Within SevenNet-0 (machine-learned potential), ZrNbN2 (Pmma) is found to have an average volume per atom of 11.6 Å^3/atom.
BaNi2GeAs (No. 12) (-1% uniaxial strain parallel to [010]) was studied in DFT-PBEsol, where its average volume per atom equals 19.5 Å^3/atom.
Within DFT-PBEsol, HfO2 (No. 137) ((100) biaxial strain, ε = -2.4%) is found to have an average volume per atom of 10.5 Å^3/atom. Experiment gives unstrained HfO2 (P21/c) a volume of 11.53 Å³/atom (diffraction).
Within DFT (LDA), rock-salt ScN is found to have an average volume per atom of 10.9 Å^3/atom. Experimentally, ScN (Fm-3m) has a volume of 11.46 Å³/atom (diffraction).
HgSe (P63/mmc) was studied in PBE+D3(BJ), where its average volume per atom equals 23.7 Å^3/atom. When HgSe (F-43m) is measured, the volume is 28.07 Å³/atom (diffraction).
Ta6O13 (No. 12) was studied in DFT-PBE, where its average volume per atom equals 13.8 Å^3/atom.
Within PET-MAD-S 1.6 (machine-learned potential), PdTe2 (Pa-3) is found to have an average volume per atom of 25.3 Å^3/atom. Experiment gives PdTe2 (P-3m1) a volume of 23.90 Å³/atom (113 K, diffraction).
B2 TiZn (No. 221) was studied in PET-OMat-S (machine-learned potential), where its average volume per atom equals 15.6 Å^3/atom.
Within PET-MAD-S 1.6 (machine-learned potential), TiPtSi4 (F222) (at 20 GPa) is found to have an average volume per atom of 12.5 Å^3/atom.
InAlO3 (No. 160) was studied in PBE+D3(BJ), where its average volume per atom equals 11.1 Å^3/atom.
Within DFT-PBE, Nd2Co4Sn2Ge3 (No. 63) is found to have an average volume per atom of 18.6 Å^3/atom.
luzonite AlGa3As4 (P-43m) was studied in DFT-PBEsol, where its average volume per atom equals 22.7 Å^3/atom.
TiFe3Co2 (Cmmm) was studied in EAM (force field), where its average volume per atom equals 12.2 Å^3/atom.
Within DFT-PBEsol, Zn2Ga3AlO8 (No. 166) ((0001) biaxial strain, ε = -0.75%) is found to have an average volume per atom of 10.1 Å^3/atom.
Within CHGNet 0.3.0 (machine-learned potential), Pb3ZnS4 (R-3m) (at 6 GPa) is found to have an average volume per atom of 21.7 Å^3/atom.
Within DFT-PBEsol, In7PAs6 (No. 146) ((11-20) biaxial strain, ε = -1.5%) is found to have an average volume per atom of 27.3 Å^3/atom.
Co4Pt3Pd (No. 47) (pressure: 4 GPa) was studied in PET-OMat-S (machine-learned potential), where its average volume per atom equals 12.7 Å^3/atom.
Within rigid-ion Morse (force field), Sr3ZrTi2O9 (No. 65) ((001) biaxial strain, ε = -2.25%) is found to have an average volume per atom of 12.5 Å^3/atom.
cubic InN ((111) biaxial strain, ε = +1%) was studied in PET-MAD-S 1.6 (machine-learned potential), where its average volume per atom equals 15.8 Å^3/atom. Experimentally, unstrained InN (P63mc) has a volume of 15.39 Å³/atom (diffraction).
Within rev-vdW-DF2, GeBiSbTe4 (No. 160) is found to have an average volume per atom of 31.9 Å^3/atom.
Within PET-OMAD-S (machine-learned potential), Li2TaPO6 (R-3) is found to have an average volume per atom of 8.9 Å^3/atom.
SnPtSe4 (No. 164) was studied in PBE+D3(BJ), where its average volume per atom equals 22.6 Å^3/atom.
hcp Co (P63/mmc) was studied in DFT-r2SCAN, where its average volume per atom equals 10.6 Å^3/atom. When it is measured, the volume is 11.07 Å³/atom (diffraction).
LaScAl2O6 (No. 123) (pressure: 10 GPa) was studied in DFT-PBE, where its average volume per atom equals 9.9 Å^3/atom.